{"formula": "Mo3Nb2", "sg": "I4/mmm", "xc": "r²SCAN+D3(BJ)+SOC", "average volume per atom [Å³/atom]": 16}
{"formula": "emplectite (BiCuS2)", "case": "pressurized to 3 GPa", "xc": "r2SCAN", "average volume per atom [Å³/atom]": 21, "measured": "BiCuS2 (Pnma) at ambient pressure: volume 21.81 Å³/atom (diffraction)"}
{"formula": "W5NbAl2", "sg": "P-4m2", "xc": "mBEEF", "average volume per atom [Å³/atom]": 15}
{"formula": "MnGa4", "sg": "Im-3m", "case": "at 8 GPa", "xc": "rSCAN", "average volume per atom [Å³/atom]": 16}
{"formula": "B6P", "sg": "R-3m", "case": "at 15 GPa", "xc": "LDA", "average volume per atom [Å³/atom]": 8}
{"formula": "BSi2P", "sg": "I-42d", "xc": "PBEsol", "average volume per atom [Å³/atom]": 15}
{"formula": "Ru7Mo", "sg": "P-6m2", "xc": "GFN1-xTB (tight binding)", "average volume per atom [Å³/atom]": 15}
{"formula": "MgB2C2", "sg": "Pnnm", "case": "pressurized to 20 GPa", "xc": "r2SCAN", "average volume per atom [Å³/atom]": 8}